Simulation summary

| formula | space group | case | functional | remark | result | experimental value |
|---|---|---|---|---|---|---|
| ScInAlN3 | Cm | -3.6% biaxial strain in the (001) plane | PBEsol | - | strain energy 31.29 meV per atom; mean biaxial stress (tension positive) -7.211 GPa | - |
| Ga2Al2As3Bi | Pm | +0.5% uniaxial strain along [100] | GFN1-xTB (tight binding) | - | atomic volume 26.4 A^3/atom | - |
| YNbO4 | Cmmm | at 4.5 GPa | PBEsol | - | lowest optical-branch frequency at the BZ center (negative for an imaginary mode) -153.9 1/cm | - |
| LuGaAl2O6 | R3 | - | HSE06@PBE | - | computed E_g^dir 5.849 eV | - |
| PbCd2SSe2 | Imm2 | - | PET-OMat-S (machine-learned potential) | - | lowest optical-branch frequency at the BZ center (negative for an imaginary mode) 25.81 1/cm | - |
| ordered In0.75Ga0.25P | Amm2 | +1.5% biaxial strain in the (001) plane, other dimensions held | PBEsol | - | computed E_g^dir 0.424 eV | In0.75Ga0.25P (P63mc): band gap = 1.6 eV (nanostructure, 10 K, photoluminescence assigned to band-to-band emission) |
| ordered Ba0.5Sr0.5FCl | Imma | -0.75% uniaxial strain along [001] | r2SCAN | - | computed band gap 6.20 eV | - |
| Mo3S4Te2 | - | nanosheet, +1.6% uniaxial strain along a shortest lattice vector | WC | - | computed band gap 1.37 eV | - |
| ordered BaZr0.5Ti0.5O3 | Fm-3m | -1.2% uniaxial strain along [001] | PBEsol | - | computed E_g^dir 2.338 eV | - |
| ScInGa2O6 | R3 | +1.5% biaxial strain in the (0001) plane | HSEsol | - | computed E_g^dir 4.352 eV | - |
| HfTi2C3 | C2/m | +1% uniaxial strain along [100] | PET-MAD-S 1.6 (machine-learned potential) | - | atomic volume 11.1 A^3/atom | - |
| FeIr3 | Pm-3m | - | PBE | not the ground state; without LO-TO splitting | top zone-centre optical mode 174 1/cm | - |
| HgBr | P6_3mc | - | PET-OMAD-S (machine-learned potential) | doubtful: it includes the strain energy of another functional's geometry | ΔE relative to I4/mmm 321.2 meV per atom | - |
| MgHg3S4 | Pm | - | MACE-MPA-0 (machine-learned potential) | without LO-TO splitting | top zone-centre optical mode 302 1/cm | - |
| LiAlSe2 | R3m | - | PBE+D3(BJ) | - | elastic stiffness c13 20.55 GPa; elastic stiffness c33 59.25 GPa; elastic stiffness c44 12.14 GPa | - |
| TiSiCSn | P3m1 | - | PBE | - | E_form 0.57 eV/atom | - |